Calculated properties

monoclinic LaAgCu (001) surface [C2/m, No. 12], 11.5 Å thin film by r2SCAN+SOC → workfunction 3.68 eV
monoclinic Zn$_3$Ta$_2$O$_8$ [C2/c, No. 15], Hg$_{Zn}$ center (site 2 of 2), sublattice concentration 1/6 by SevenNet-l3i5 (machine-learned potential) → substitutional energy 2.81 eV
SrScAs [P4/nmm], (100) surface, 6.4 Å film by DFT-r2SCAN → density of states within about 0.2 eV of the Fermi energy 0.693 states/eV per atom
monoclinic Sc$_4$Ni$_3$Sn [C2/m, No. 12] by HSEsol+SOC → computed bandgap energy 0.00 eV
hexagonal La$_6$CoZn$_2$ [P$\bar{6}$2m, No. 189], Cu$_{Zn}$ center, sublattice concentration 1/6 by HSEsol → density of states within about 0.4 eV of the Fermi energy 0.902 states/eV per atom
In5As4Sb [Imm2], (100) surface, 8.7 Å film by DFT-r2SCAN → surface energy σ 0.52 J m-2
tetragonal ZrPd$_6$Sb [P4/mmm, No. 123] by DFT-PBEsol → density of states within about 0.4 eV of the Fermi energy 0.419 states/eV per atom
tetragonal SrTiO$_3$ by DD-RSH-CAM → computed widest DOS gap near the Fermi level E$_F$ 4.220 eV, computed ε(lowest unoccupied) − ε(highest occupied) 4.220 eV; vs measured: band gap = 3.26 eV (perovskite, single crystal, 3 K, optical absorption)
orthorhombic Pd$_2$PtNi$_5$ [Cmmm, No. 65] by mBEEF → total magnetic moment per atom 0.65 Bohr magnetons per atom
monoclinic SnPt$_2$STe$_3$Se$_2$ [Cm, No. 8] by HSE06+D3(BJ) (remark: doubtful: it includes the strain energy of another functional's geometry) → ΔH$_f$ -0.35 eV atom⁻¹
rhombohedral CaY$_2$Al$_9$ [R$\bar{3}$m, No. 166], neutral Y$_{Al}$ center (site 2 of 3), 48-site supercell by WC → density of states within about 0.4 eV of the Fermi energy 0.467 states/eV per atom
monoclinic GaCl [C2/m, No. 12], 2D slab, 1 layer thick by r2SCAN+D3(BJ) → CBM depth below vacuum 3.85 eV
trigonal BaScIrO$_6$ (11$\bar{2}$0) surface [P312, No. 149], 10.6 Å thin film by DFT-PBEsol → CBM depth below vacuum 5.70 eV
Ti3Ta2NbRu6 [I4/mmm], neutral Nb-on-Ti antisite (site 1 of 2), 24-atom cell by DFT-r2SCAN → average nearest-neighbor outward relaxation at the defect site 0.043 Å, maximum atomic displacement in the host lattice 0.051 Å
Li2TiN2 [P-3m1], (11-20) surface, 6.1 Å film by GAM → ionisation energy 3.82 eV
monoclinic Li$_4$Bi$_4$Se$_3$S [Cm, No. 8] by DFT-r2SCAN → ρ$_{calc}$ 5.860 g/cm^3, nearest-neighbor distance averaged over all atoms 2.564 Å, unit cell dimension a 9.396 Å, b-axis length 9.153 Å, unit-cell parameter c 8.803 Å, β (conventional cell) 122.0 °